In experiments on CeGa2 (P6/mmm), the formation enthalpy is -213.3 kJ/mol (high-temperature direct synthesis calorimetry). GGA-PBEsol gives CeGa2 (P6/mmm) a formation energy per atom of -0.6 eV/atom.

TPSS gives GeSi₉ (No. 119) (remark: doubtful: it includes the strain energy of another functional's geometry) a formation energy per atom of 0.0 eV/atom.

PET-MAD-S 1.6+D3(BJ) (machine-learned potential) gives HfSiC₂ (No. 186) a formation energy per atom of -0.2 eV/atom.

SevenNet-0+D3(BJ) (machine-learned potential) gives KLiBi₂O₆ (No. 155) a formation energy per atom of -1.2 eV/atom.

GGA-PBEsol predicts that MgB₂ZrO₆ (No. 148) has a formation energy per atom of -2.9 eV/atom.

SevenNet-l3i5+D3(BJ) (machine-learned potential) gives CaBaHf₂O₆ (No. 123) a formation energy per atom of -3.4 eV/atom.

MS2 predicts that Cd₄SSe₃ (No. 156) (remark: doubtful: it includes the strain energy of another functional's geometry) has a formation energy per atom of -0.6 eV/atom.

As measured, PbTiO3 (tetragonal, P4mm) has a formation enthalpy of -1145.2 kJ/mol (298 K). GGA-PBEsol predicts that cubic PbTiO₃ has a formation energy per atom of -2.4 eV/atom.